PBEsol predicts that tetragonal platinous sulfide (PtS) in No. 131 (+1.5% biaxial strain in the (100) plane) (remark: without LO-TO splitting) has a highest-frequency Γ mode without LO–TO splitting of 457 cm^-1.
PBE predicts that KLaTi2O6 in Amm2 has an atomic volume of 12.3 Å³/atom.
PBEsol predicts that monoclinic Ir2Co3Ni in No. 12 has a lattice parameter a of 10.98 Å, a b-axis length of 2.591 Å, a unit cell dimension c of 5.103 Å, a ρ of 14.54 g cm⁻³, an average distance from each atom to its closest neighbor of 2.502 Å and a conventional-cell β of 102.6 °.
PBE predicts that cubic barium dioxide (BaO2) in No. 225 has a formation energy of -1.11 eV/atom. Measurements on BaO2 (tetragonal, I4/mmm) find a formation enthalpy of -644 kJ/mol.
MACE-MPA-0+D3(BJ) (machine-learned potential) predicts that tetragonal Au2HgSiTe4 in No. 121 has a B0 of 49 GPa.
PBE predicts that trigonal ordered In0.5Ga0.5N in No. 156 has a wavenumber of the lowest-lying optical phonon at the Brillouin zone centre (negative if imaginary) of 105.7 cm^-1.
PBE predicts that GeSi3O8 in Cmmm (+0.8% biaxial strain in the (001) plane) has a me* of 0.40 m_0.
PBE predicts that a freestanding sheet of SnZnSSe (remark: doubtful) has an ionization energy of 5.33 eV.
r2SCAN+rVV10 predicts that monoclinic Al6Te2Se3S in No. 8 (remark: doubtful: it includes the strain energy of another functional's geometry) has a formation energy of -0.71 eV/atom.
PBE gives a freestanding sheet of chromium disulfide (CrS2) an electron affinity of 4.93 eV.
PET-OMat-S (machine-learned potential) gives InGaAlP3 in Imm2 an atomic volume of 22.6 Å³/atom.
r²SCAN predicts that TiV3O8 in P2/m has a net magnetic moment μ of 0.25 μ_B/atom.
PET-OMAD-S (machine-learned potential) predicts that trigonal Sn2CdSe3 in No. 164 has a formation energy of -0.45 eV/atom.
LDA (VWN) predicts that hexagonal NbFe6Ge6 in No. 191 has a density of states within about 0.4 eV of the Fermi energy of 1.001 states/eV per atom, a near-EF spin polarization of -43.12 % and a maximum local spin moment of 1.283 μB. In experiments on it, the ordered moment is 2.05 μB (for Fe, 2 K, powder neutron diffraction).
PET-OMat-S (machine-learned potential) gives hexagonal cadmium monosulfide (CdS) in No. 186 an atomic volume of 26.1 Å³/atom. Experimentally, CdS (F-43m) has a volume of 24.81 Å³/atom (diffraction).
PBE predicts that Sc6Mn16Pd7 in Fm-3m has an atomic volume of 16.3 Å³/atom.